First-principles data

When the (001) surface of orthorhombic calcium iron nitride Ca3FeN3 in Cmcm, No. 63 (5.0 Å film) is calculated with r²SCAN, the work function is 2.84 eV. As measured, MgTb (Pm-3m) has an ordered moment of 7.34 μB (for Tb, 4.2 K, neutron diffraction). We ran MS-PBEl on cubic Mg-Tb compound MgTb in Pm-3m, No. 221 and found that its density of states within about 0.2 eV of the Fermi level is 3.662 states/eV per atom, its mean Fermi velocity is 0.884 10⁵ m/s, its spin polarisation near the Fermi level is -73.49 % and its largest spin moment on one atom is 5.862 μB. When orthorhombic scandium zinc nitride Sc3ZnN in Cmcm, No. 63 is calculated with GGA-PBEsol (remark: without LO-TO splitting), the highest zone-center phonon frequency is 450 cm⁻¹. We ran HSE on the (0001) surface of Ca4Pt3 in R-3m (7.9 Å film) (remark: doubtful: it includes the strain energy of another functional's geometry) and found that its surface energy is 0.51 J/m². We ran r²SCAN on S-site Se (site 1 of 3) in orthorhombic copper zinc tin sulfide Cu2ZnSnS4 in Pmn21, No. 31 (1 in 16) and found that its substitution energy is 0.30 eV. When the (001) surface of tetragonal potassium indium bromide K4InBr5 in I4/m, No. 87 (13.1 Å film) is calculated with HSE, the electron affinity is 1.18 eV. We ran TASK on a neutral Mg vacancy defect (site 3 of 3) in rhombohedral magnesium indium aluminum oxide Mg3InAlO6 in R3m, No. 160 (33-atom cell) and found that its net spin moment of the cell is 2 μB and its largest spin moment on one atom is 0.462 μB. We ran GGA-PBEsol on the (010) surface of BeCuGaSe3 in Cm (5.7 Å film) and found that its electron affinity is 4.52 eV.